Computed values

Task: estimate the PBE+D3(BJ) result for monoclinic NbW3S7Se (No. 6) (under biaxial strain of +1% in the (001) plane).
Answer: d_max from W to its first coordination shell 2.546 angstrom and strain along the (001) plane normal -0.263 %

Q: What does PBEsol give for rock-salt GeSe (Fm-3m) (+3% biaxial strain in the (001) plane)?
A: The density ρ is 5.539 g/cm3, the mean distance to the closest neighbouring atom is 2.774 angstrom, the shortest Se–neighbor distance in the first coordination shell is 2.774 angstrom, the d_max from Se to its first coordination shell is 2.862 angstrom and the strain along the (001) plane normal is -0.197 %.
When unstrained GeSe (orthorhombic, Pnma) is measured, the density is 5.6 g/cm³ (298 K).

Q: What does PBE give for α-quartz germanium dioxide?
A: The static dielectric constant κ is 6.4.
In the lab, GeO2 (P42/mnm) shows a static permittivity of 14.5 (single crystal, in the basal plane, infrared reflectance).

Task: estimate the PBE result for monoclinic PtPdGeSi (No. 9) (remark: doubtful: it includes the strain energy of another functional's geometry).
Answer: formation energy -0.52 eV per atom

Q: What does r2SCAN give for trigonal K3Sb2Cl9 (No. 150) (under biaxial strain of -3% in the (0001) plane)?
A: The CBM effective mass is 0.97 mₑ.

Q: What does EAM (force field) give for rhombohedral PtCo5Al2 (No. 166)?
A: The shear modulus (VRH average) is 53.55 GPa, the Hill Young's modulus EH is 146.6 GPa, the stiffness matrix element C11 is 290.5 GPa, the stiffness matrix element C12 is 147.0 GPa, the stiffness matrix element C13 is 120.8 GPa and the stiffness matrix element C33 is 317.0 GPa.

Q: What does LDA (VWN) give for tetragonal PtNi3Al4 (No. 123) (under +3.6% shear between [001] and [110])?
A: The DOS within ~0.2 eV of EF is 0.404 states/eV per atom.

Q: What does revPBE give for Mn3Zn (I4/mmm)?
A: The DOS within ~0.2 eV of EF is 0.948 states/eV per atom, the mean Fermi velocity ⟨vF⟩ is 2.986 10⁵ m/s, the spin polarization near the Fermi level is -51.58 % and the largest on-site spin moment is 3.288 Bohr magnetons.

Task: estimate the PBE result for hexagonal ScMn6Sn6 (No. 191) (spin polarization neglected) (remark: doubtful).
Answer: DOS within ~0.4 eV of EF 1.594 states/eV per atom

Q: What does PBE+D3(BJ) give for trigonal HfZrTiTe6 (No. 156) (under biaxial strain of -1.5% in the (0001) plane)?
A: The lattice parameter a is 3.758 angstrom, the unit cell dimension c is 19.62 angstrom, the density ρ is 7.493 g/cm3, the mean distance to the closest neighbouring atom is 2.827 angstrom, the shortest Hf–neighbor distance in the first coordination shell is 2.851 angstrom and the d_max from Hf to its first coordination shell is 2.852 angstrom.

Task: estimate the GW (G0W0 from PBE) result for monoclinic ordered Ga0.75Al0.25N (No. 6).
Answer: computed VBM–CBM gap 3.67 eV
Experiment gives Ga0.75Al0.25N (alloy) an optical gap of 4.2 eV (film, nanostructure, 10 K, approximate absorption edge, waveguide layer in GaN quantum dot heterostructure, photoluminescence excitation).

Q: What does PBEsol give for BaAlSiH (P3m1) (-2.4% biaxial strain in the (0001) plane, other dimensions held)?
A: The mean distance to the closest neighbouring atom is 2.108 angstrom, the shortest H–neighbor distance in the first coordination shell is 1.741 angstrom and the d_max from H to its first coordination shell is 1.741 angstrom.

Q: What does PET-MAD-S 1.6+D3(BJ) (machine-learned potential) give for rhombohedral BiSbSeTe2 (No. 160) (P = 3 GPa)?
A: The lowest optical phonon frequency at Γ (imaginary shown as negative) is 46.73 cm^-1.

Q: What does PBE give for monoclinic ordered Hg0.125Zn0.875Se0.5S0.5 (No. 6) (under biaxial strain of +2% in the (001) plane)?
A: The harmonic average of the effective mass of holes over crystal directions is 0.292 mₑ, the elastic strain energy is 6.158 meV per atom and the average of the two in-plane principal stresses (tension taken as positive) is 2.253 GPa.

Q: What does LDA give for LaScO3 (P3m1) (on the lattice of LaLuO3)?
A: The computed VBM–CBM gap is 3.43 eV.
As measured, unstrained LaScO3 (Pnma) has a band gap of 6.0 eV (onset of optical conductivity).

Task: estimate the PBE result for PdNiGe (P4/nmm).
Answer: lattice parameter a 3.640 angstrom, unit cell dimension c 6.301 angstrom, density ρ 9.458 g/cm3 and mean distance to the closest neighbouring atom 2.421 angstrom
As measured, it has a = 3.595, c = 6.272 Å (PbFCl type, X-ray diffraction) and a density of 9.74 g/cm³ (PbFCl type, X-ray density, X-ray diffraction).

Task: estimate the r²SCAN+rVV10 result for trigonal TaMoSSe3 (No. 156).
Answer: DOS within ~0.2 eV of EF 0.419 states/eV per atom

Q: What does LAK give for InAlB2N4 (R3m)?
A: The CBM effective mass is 0.45 mₑ.

Task: estimate the rev-vdW-DF2 result for trigonal ordered W0.5Mo0.5SeTe (No. 156) (under biaxial strain of +1.5% in the (0001) plane).
Answer: lattice parameter a 3.469 angstrom, unit cell dimension c 13.49 angstrom, density ρ 8.183 g/cm3, mean distance to the closest neighbouring atom 2.624 angstrom, shortest Se–neighbor distance in the first coordination shell 2.568 angstrom and d_max from Se to its first coordination shell 2.573 angstrom

Q: What does optB88-vdW give for trigonal Cu2CdSiO4 (No. 164) (remark: doubtful: it includes the strain energy of another functional's geometry)?
A: The formation energy is -1.01 eV per atom.

Task: estimate the MACE-MPA-0 (machine-learned potential) result for hexagonal ordered PdCuIn0.5Ga0.5 (No. 187).
Answer: formation energy -0.29 eV per atom

Q: What does PBE+U give for hexagonal K3VGe2O7 (No. 194)?
A: The net spin moment is 0.15 μ_B/atom.

Task: estimate the PBEsol result for Pd3Ru2PtSi3 (Amm2).
Answer: volume 13.9 Å³/atom

Task: estimate the PBEsol result for GeSc2SeTe3 (Imm2) (-0.75% uniaxial strain along [001]).
Answer: elastic strain energy 0.533 meV per atom and stress along the uniaxial loading direction (positive for tension) -0.801 GPa

Task: estimate the PET-OMat-S (machine-learned potential) result for monoclinic gallium(III) telluride (No. 9).
Answer: volume 33.1 Å³/atom

Task: estimate the PBEsol result for CdMnSeTe (Cm) (-1% biaxial strain in the (001) plane).
Answer: lattice parameter a 18.64 angstrom, b 4.333 angstrom, unit cell dimension c 8.766 angstrom, density ρ 5.388 g/cm3, mean distance to the closest neighbouring atom 2.593 angstrom and shortest Te–neighbor distance in the first coordination shell 2.667 angstrom

Task: estimate the PET-OMAD-S (machine-learned potential) result for skutterudite LaRu4P12 (under biaxial strain of -0.8% in the (111) plane).
Answer: elastic strain energy 2.003 meV per atom and average of the two in-plane principal stresses (tension taken as positive) -2.688 GPa

Q: What does r2SCAN give for cubic ordered ZnTe0.25Se0.75 (No. 215)?
A: The volume is 24.0 Å³/atom.

Q: What does PBEsol give for wurtzite BeTe (P63mc) (-0.75% biaxial strain in the (0001) plane)?
A: The static dielectric constant κ is 8.4.

Task: estimate the PBE result for Pb3Hg2S3Se2 (R3m).
Answer: volume 25.8 Å³/atom

Q: What does MACE-MPA-0 (machine-learned potential) give for triclinic ordered AgGaSe0.5S1.5 (No. 1)?
A: The volume is 23.1 Å³/atom.

Q: What does PW91 give for monoclinic ordered CdS0.25Se0.25Te0.5 (No. 6)?
A: The computed VBM–CBM gap is 0.16 eV.